Simulation summary

At the GGA-PBE level, cesium trichlorochromate(II) (Pm-3m) shows an atomic volume of 26.2 A^3/atom. In the lab, CsCrCl3 (P63mc) shows a volume of 28.38 Å³/atom (diffraction).

At the r²SCAN+U level, NaFeAlF7 (Imma) shows an atomic volume of 13.6 A^3/atom.

At the r²SCAN level, NiBaSiP2 (I-4m2) shows an atomic volume of 18.7 A^3/atom.

At the r²SCAN level, Rb2ScInF6 (Fm-3m) shows an atomic volume of 19.3 A^3/atom.

According to r²SCAN, Mn4NaCsP4 (I4mm) has an atomic volume of 23.1 A^3/atom.

According to r²SCAN, Mo3O8 (Cmmm) has an atomic volume of 13.3 A^3/atom.

According to r²SCAN, TcRe3 (P63/mmc) has an atomic volume of 14.6 A^3/atom.

At the r²SCAN+rVV10 level, ScThSb (P4/nmm) shows an atomic volume of 27.0 A^3/atom.

According to r²SCANh, BiAcBa2O6 (Fm-3m) has an atomic volume of 17.9 A^3/atom.

At the r²SCAN level, Pt3Si (I4/mcm) shows an atomic volume of 14.7 A^3/atom.

According to GGA-PBE, barium disulfate (P-1) has an atomic volume of 21.6 A^3/atom.

At the GGA-PBE level, Ba2CuAlS4 (Fddd) shows an atomic volume of 24.9 A^3/atom.